Calculated properties

Experiment gives NiAl (Pm-3m) at ambient pressure a volume of 11.96 Å³/atom (diffraction).
Task: estimate the r2SCAN result for CsCl-type nickel monoaluminide (at p = 10 GPa).
Answer: cell volume per atom 11 Å3/atom

Experiment gives ZrHg3 (Pm-3m) a volume of 20.79 Å³/atom (diffraction).
Task: estimate the WC result for ZrHg3 (Pm-3m).
Answer: cell volume per atom 21 Å3/atom